First-principles data

SOGGA gives orthorhombic MoRh (Pmma, No. 51) a formation enthalpy of -0.2 eV/atom. BEEF-vdW gives monoclinic Sn$_{9}$Ge$_{3}$Si$_{8}$ (C2, No. 5) a formation enthalpy of 0.2 eV/atom. LDA gives C2Cl4N3Sb (Cmcm) a calculated minimum direct band gap of 1.495 eV. PBEsol gives tetragonal La$_{6}$Cu$_{2}$ZnAg$_{3}$ (I4mm, No. 107) (in the unit cell of Y$_{6}$Cu$_{2}$ZnAg$_{3}$) a mean distance to the closest neighbouring atom of 3.019 Å and a first-shell ⟨d⟩ at the La site of 3.199 Å. HISS predicts that tetragonal SrF$_{2}$ (P4/nmm, No. 129) has an atomic volume of 15 Å^3/atom. Experiment gives SrF2 (Fm-3m) a volume of 15.54 Å³/atom (diffraction). LDA predicts that rhombohedral TlSbF$_{6}$ (R-3, No. 148) has a longitudinal wave velocity of the polycrystalline aggregate of 2.926 km/s, a transverse wave speed c$_{T}$ in a polycrystalline solid of 1.488 km/s and a θ$_{D}$^el of 204.8 K. HSE06 predicts that orthorhombic SiGe$_{3}$ (Imm2, No. 44) has a calculated electronic band gap of 0.7 eV. HSE06 predicts that cubic SrO (Pm-3m, No. 221) (under 15 GPa pressure) has a m$_{e}$* of 0.46 m_e. As measured, SrO (Fm-3m) at ambient pressure has an electron mass of 0.77 m_e (polaron, Hall mobility). PBEsol+SOC predicts that cubic MgNbFe$_{2}$ (Fm-3m, No. 225) has a net magnetization of 0.2 μ_B/atom. vdW-DF gives Sr2CoB2O6 (C2/m) (+3% biaxial strain in the (001) plane) a largest single-site spin moment (m$_{max}$) of 2.560 μB. optPBE-vdW predicts that orthorhombic Mg$_{6}$Rh$_{8}$ZnCd (Cmmm, No. 65) (remark: doubtful: it includes the strain energy of another functional's geometry) has a formation enthalpy of -0.4 eV/atom. rSCAN predicts that trigonal IrAgCu$_{2}$Al$_{4}$ (P3m1, No. 156) has a density of electronic states g(E) within roughly 0.2 eV on either side of the Fermi level of 0.221 states/eV per atom. MACE-MPA-0 (machine-learned potential) predicts that CsSrP (P4/nmm) has an atomic volume of 38 Å^3/atom. Stillinger-Weber (force field) predicts that tetragonal Cd$_{4}$ZnS$_{5}$ (I-4m2, No. 119) has an atomic volume of 24 Å^3/atom. PBEsol predicts that monoclinic Hf$_{3}$TaSiGe (C2, No. 5) has an atomic volume of 18 Å^3/atom. B3PW91 predicts that tetragonal Ag$_{3}$InAl$_{2}$Se$_{6}$ (I-4, No. 82) (under 2 GPa pressure) has a calculated minimum direct band gap of 2.096 eV.